C8H20AsLiO4 (C2/c) (at 9 GPa) was studied in mTASK, where its magnetic moment equals 0.1 μB/atom.

Within LDA+U, LiCrO2 (C2/m, No. 12) (+1.5% biaxial strain in the (001) plane) is found to have a largest single-site spin moment (m_max) of 2.795 Bohr magnetons. As measured, unstrained LiCrO2 (R-3m) has an ordered moment of 2.68 μB (for Cr, give or take 0.13).

Within PBEsol, Co9B2Ge4 (I-42m, No. 121) (+4.5% uniaxial strain along [001]) is found to have a density of states N(E) averaged over approximately EF ± 0.4 eV of 0.862 states/eV per atom, a spin polarization near the Fermi level of -23.24 %, a largest single-site spin moment (m_max) of 0.609 Bohr magnetons, an elastic strain energy of 13.27 meV/atom and an applied uniaxial stress (σ > 0 for tension) of 9.332 GPa.

HfS2 (P-3m1) (on the lattice of HfSe2) was studied in r2SCAN+D3(BJ), where its frequency of the lowest Γ-point optical mode (negative values denote imaginary frequencies) equals 142.5 cm-1.

Within r2SCAN+rVV10, Ga3B5N5As3 (P3m1, No. 156) is found to have a density of states N(E) averaged over approximately EF ± 0.4 eV of 0.266 states/eV per atom.

Within r²SCAN, a two-dimensional (2D) nanosheet of Sn2SeTe (-2.4% biaxial strain in its plane) is found to have a calculated Eg^dir of 0.558 eV.

Within HSE06, Ti4InSiC2 (P-6m2, No. 187) is found to have a calculated band gap of 0.0 eV.

Within HSE06, Cs2ThBr6 (Fm-3m) (on the lattice of Cs2ThI6) is found to have a nearest-neighbor distance averaged over all atoms of 3.181 Å and an average first-shell bond length around the Br site of 2.846 Å.

Pb3SnSSe3 (Cm, No. 8) was studied in TM, where its calculated band gap equals 0.0 eV.

Within r²SCAN, In3AlN2Sb2 (Pmm2) is found to have a density of states N(E) averaged over approximately EF ± 0.2 eV of 0.272 states/eV per atom.

Within SCAN, TiRu3Al5 (Imm2) (at 10 GPa) is found to have a density of states N(E) averaged over approximately EF ± 0.2 eV of 0.384 states/eV per atom.

Within rVV10, Cs2PdHg2Cl8 (C2/m, No. 12) (remark: doubtful) is found to have a hole effective mass mh* harmonically averaged over directions of 3.299 m_0.

Sb2O5 (Pbam, No. 55) was studied in PBEsol, where its density of states N(E) averaged over approximately EF ± 0.4 eV equals 0.112 states/eV per atom and its energy difference ΔE with respect to the C2/c phase equals 78.00 meV/atom.

Ag3InAl2Se6 (I212121, No. 24) was studied in MACE-MPA-0 (machine-learned potential), where its frequency of the lowest Γ-point optical mode (negative values denote imaginary frequencies) equals 22.38 cm-1.

Within r²SCAN, Hf2CoN2 (I4/mmm, No. 139) is found to have a density of states N(E) averaged over approximately EF ± 0.2 eV of 0.173 states/eV per atom and a spin polarization near the Fermi level of 79.18 %.

Within r2SCAN-L, BeHg3Se3Te (Amm2, No. 38) is found to have a calculated band gap of 0.0 eV.

Within HSE06, Sr3Hf2S7 (I4/mmm, No. 139) is found to have a density of 4.683 g/cc, a nearest-neighbor distance averaged over all atoms of 2.623 Å, a lattice parameter a of 4.922 Å, a c of 24.71 Å and an average first-shell bond length around the Sr site of 3.369 Å.

Within r2SCAN+SOC, HfTi5C4 (P3m1) (at 16 GPa) is found to have a mean atomic volume of 12 Å³/atom.

Within r²SCAN, HfTi5Sn4 (P4/m, No. 83) (+0.75% biaxial strain in the (001) plane) is found to have a mean atomic volume of 20 Å³/atom.

Within mBEEF, Mg6SSeTe4 (P3m1, No. 156) (+2.25% shear strain between [0001] and [11-20]) is found to have a hole effective mass mh* harmonically averaged over directions of 0.659 m_0.

Within r²SCAN, In4GaP2As3 (Cm, No. 8) is found to have a CBM effective mass of 0.04 m_0.

CaCuBi (F-43m, No. 216) was studied in SOGGA, where its ΔHf equals -0.5 eV atom⁻¹.

Within PBEsol, Zr2NbRh2 (Immm, No. 71) is found to have a Debye temperature from elastic constants of 272.8 K.

Within r2SCAN+rVV10, ZrPt3Se6Te2 (P3m1, No. 156) is found to have a density of states N(E) averaged over approximately EF ± 0.4 eV of 0.275 states/eV per atom.